DFT results

rhombohedral Al₃In₄P₆Sb in No. 160 by PBEsol (remark: without LO-TO splitting) => highest phonon wavenumber at q = 0 (without LO–TO splitting) 443 cm^-1
tetragonal Ni₅GaP (nickel gallium phosphide) in No. 123, -0.8% biaxial strain in the (100) plane by LDA => density of states within about 0.2 eV of the Fermi energy 0.171 states/eV per atom, total energy per atom referenced to zero strain 1.532 meV/atom, mean biaxial stress (tension positive) -2.877 GPa
orthorhombic BaNiO₂ (barium nickel oxide) in No. 63, +1.6% biaxial strain in the (100) plane by MACE-MPA-0 (machine-learned potential) => volume 17.1 Å^3/atom [measured: unstrained BaNiO2 (Cmcm): volume = 15.58 Å³/atom (diffraction)]
tetragonal MoNi₄ intermetallic in No. 87, -1.5% uniaxial strain along [110] by r2SCAN => volume 11.3 Å^3/atom [measured: unstrained MoNi4 (I4/m): volume = 11.66 Å³/atom (diffraction)]